Computed values

PBEsol predicts that the (111) surface of PtIn2 (Fm-3m) (14.7 Å film) has a calculated bandgap energy of 0.00 eV. mBJ predicts that monoclinic CsGaSe₃ (P2₁/c, monoclinic) has a calculated bandgap energy of 2.61 eV. Experimentally, CsGaSe3 (P21/c) has a band gap of 2.17 eV (monoclinic, one-dimensional chains with diselenide units, powder, UV/vis diffuse reflectance). WC gives the (010) surface plane of orthorhombic AgAu₂ (Immm, orthorhombic) (4.1 Å thick layer) a calculated bandgap energy of 0.00 eV. PBEsol predicts that the (112̄0) surface plane of rhombohedral Sn₂PbSi (R3m, rhombohedral) (6.7 Å thick layer) has a calculated bandgap energy of 0.00 eV. PBE predicts that tetragonal Cs₂PdHgI₆ (I4/mmm, tetragonal) has a calculated bandgap energy of 0.95 eV. WC gives γ-CuTi-type TiAg a calculated bandgap energy of 0.00 eV. vdW-DF2 gives an ultrathin sheet of orthorhombic C (Fmmm, orthorhombic) (2-layer stack) a calculated bandgap energy of 0.00 eV. When C (graphene, P6/mmm) is measured, the band gap is 0.0 eV (monolayer). r2SCAN predicts that an ultrathin sheet of vulcanite CuTe (1 ML) has a calculated bandgap energy of 0.00 eV. HSE06@PBE gives monoclinic InAl₃Ga₂N₆ (Pm, monoclinic) a calculated bandgap energy of 2.99 eV. HSE06 predicts that the (001) surface plane of monoclinic RuPdSi₂ (P2₁, monoclinic) (4.7 Å thick layer) has a calculated bandgap energy of 0.55 eV. PBE predicts that the (101̄0) surface plane of NiAs-type CrSb (10.3 Å thick layer) has a calculated bandgap energy of 0.00 eV. Experiment gives bulk CrSb (P63/mmc) a band gap of 0 eV (metallic, no gap). HSE06@PBE predicts that the (11-20) surface of MgZnO2 (P3m1) (6.6 Å film) has a calculated bandgap energy of 3.92 eV. In the lab, Mg0.5Zn0.5O (alloy) shows a band gap of 4.5 eV (film). HSE06@PBE predicts that an ultrathin sheet of Sn₃SeS₅ has a calculated bandgap energy of 2.18 eV. HSE06 predicts that tetragonal Cs₂PbSnBrCl₅ (P4/mmm, tetragonal) has a calculated bandgap energy of 1.45 eV. r²SCAN+rVV10 predicts that the (001) surface plane of K2NiF4-type Sr₂VO₄ (6.3 Å thick layer) has a calculated bandgap energy of 0.00 eV. Experiment gives Sr2VO4 (I4/mmm) a band gap of 0.2 eV (film, optical conductivity). PBE predicts that the (101̄0) surface plane of trigonal AlGa₅N₆ (P31m, trigonal) (9.6 Å thick layer) has a calculated bandgap energy of 1.90 eV.